Pt₅Fe₄Nb (space group P4/mmm) was studied in DFT (r2SCAN), where its magnitude of the spin contribution to the iron magnetic moment in the presence of SOC equals 3.30 μB.
WV₃Se₈ (space group Cm) was studied in r2SCAN+rVV10, where its average Bader charge of V equals 1.35 e, its average Bader charge of W equals 1.21 e and its average Bader charge of Se equals -0.66 e.
Within r2SCAN+rVV10 shifted to the HSE06 gap, Li2YNpTe4 (space group P2/m) is found to have a calculated energy difference ΔE (absorption onset minus band gap) of 0.04 eV, a direct absorption edge (α = 10 μm⁻¹) of 2.07 eV, an α_dir(589 nm) of 12 per μm and an ideal PCE at 0.5 μm absorber thickness (direct transitions only) of 30.8 %.
Sn₄Ga₃PdBa₂ (space group P-4m2) was studied in DFT (r2SCAN), where its bare conduction-electron plasma energy E_p equals 3.84 eV, its smallest principal value of unscreened ħω_p equals 1.46 eV, its lowest plasmon energy equals 11.51 eV, its −ε_1/ε_2 at 633 nm equals 0.07, its solar energy absorption of an opaque layer equals 39 % and its VLT (10 nm film) equals 23 %.
Within DFT (r2SCAN), Na3ScU2N6 (space group C2/m) is found to have a formation energy from the elements of -1.29 eV atom⁻¹.
Within hybrid DFT (HSE06), CsSbTeO₆ (space group Imma) is found to have a calculated VBM–CBM gap of 2.62 eV.
Within r2SCAN+U, CrNa₂F₄ (space group P2₁/c) is found to have a cell volume per atom of 12.6 Å3/atom. Measurements on it find a volume of 12.92 Å³/atom (diffraction).
Within DFT (r2SCAN), ordered MgIn₀.₅Ga₄.₅ (space group P4/mmm) is found to have a Re(ε) at 633 nm of -52 and an imaginary part of the relative permittivity at 633 nm of 22.